Crystal & Symmetry & System & experimental value & Functional & Remark & Calculated band gap [eV] \\
\hline
WC-type ZrSe & - & - & - & HSE06 & - & 0.00 \\
CdHgS$_2$ & I$\bar{4}$2d, no. 122 & (110) slab, 8.3 Å thick film & - & optB88-vdW & - & 1.20 \\
Al2Si2O7 & P21/c & (010) surface, 9.3 Å film & - & N12-SX & - & 6.29 \\
LuTlPo2 & R-3m & (11-20) surface, 6.6 Å film & - & HSE06 & - & 1.02 \\
Ba$_2$CdSb$_2$ & Cmc2$_1$, no. 36 & (100) slab, 4.9 Å thick film & - & LDA & - & 1.10 \\
Cs$_4$BiSbO$_5$ & Cm, no. 8 & - & - & SCAN+rVV10 & - & 3.04 \\
MoRh & P4/mmm, no. 123 & (110) slab, 9.6 Å thick film & bulk MoRh (phase not stated): band gap = 0 eV (a metal, no gap) & r²SCAN+SOC & - & 0.00 \\
NiSb2O6 & P42/mnm & - & NiSb2O6 (tetragonal trirutile, P42/mnm): band gap = 3.2 eV (powder, nanostructure, UV-vis absorption) & HSE06 & - & 2.65 \\
Cr3C2 & Cmcm & (110) surface, 8.0 Å film & bulk Cr3C2 (Pnma): band gap = 0 eV (metallic, no gap) & r2SCAN & - & 0.00 \\
Ag$_2$ClBr & Fmm2, no. 42 & (100) slab, 11.2 Å thick film & - & HSE06 & - & 3.02 \\
Mg2Pb2SnS5 & R3m & (11-20) surface, 7.9 Å film & - & HISS & doubtful: the cells may differ in a second way, such as a distortion that only some of them made, so their differences needn't come from the stated change & 2.69 \\
SrPtIn & P2$_1$3, no. 198 & (001) slab, 10.5 Å thick film & - & HISS & - & 0.00 \\
K2PdZn2Cl8 & C2/m & - & - & rev-vdW-DF2 & - & 1.70 \\
TaNbNi$_2$ & Imma, no. 74 & - & - & r2SCAN & - & 0.00 \\
Al2CS & I-42d & - & - & HISS & - & 2.98 \\
LiAuS2 & C2/m & (100) surface, 13.4 Å film & - & BEEF-vdW & - & 0.52 \\
Y6Pd4MgGa & I4/mmm & - & - & HISS & - & 0.00 \\
alpha-Fe$_2$O$_3$ & R$\bar{3}$c, no. 167 & (11$\bar{2}$0) slab, 4.7 Å thick film & bulk Fe2O3 (α, R-3c): band gap = 2.2 eV (pure) & PBEsol & - & 0.00 \\
Sn5PbO8 & P-1 & - & - & HSE06 & - & 1.97 \\
La$_4$YAu$_5$ & P4/mmm, no. 123 & (110) slab, 5.2 Å thick film & - & PBEsol & - & 0.00 \\
Ca$_2$CdO$_3$ & - & film with its surfaces parallel to the (001) planes, t$_{film}$ ≈ 10 Å, surface ∥ parent {110}_cubic, outermost Ca → Sr & - & HSEsol & - & 2.31 \\
PbCd$_3$Se$_2$S$_2$ & Cm, no. 8 & - & - & optB86b-vdW & - & 1.25 \\
In4Se3S & P2/m & - & - & vdW-DF2 & - & 0.43 \\
SnGeC8 & Cm & - & - & rMS-RPBEl & doubtful: the gap is so narrow that the bands may be crossed or inverted & 0.14 \\
La$_2$CSe & R$\bar{3}$m, no. 166 & - & - & r²SCAN+SOC & - & 0.00 \\
SnO2 & P-3m1 & sheet, 3 layers & bulk SnO2 (P42/mnm): band gap = 3.6 eV (300 K, optical) & HSE06@PBE & - & 3.88 \\
La$_3$AgO$_6$ & P2/m, no. 10 & - & - & HSE12 & - & 2.85 \\
fluorite PaO$_2$ & - & (110) slab, 3.8 Å thick film & - & r2SCAN & - & 0.00 \\
Ba$_2$SiSe$_2$S$_3$ & Cm, no. 8 & - & - & r²SCAN50 & - & 4.17 \\
LaAuO & P4/nmm, no. 129 & (101) slab, 14.1 Å thick film & - & HSE06 & - & 0.81 \\
Rb2SiH5F & I4mm & (100) surface, 8.6 Å film & - & HSE06 & - & 3.56 \\
BaPdZn$_2$ & Cmcm, no. 63 & (001) slab, 15.1 Å thick film & - & HSE06 & - & 0.00 \\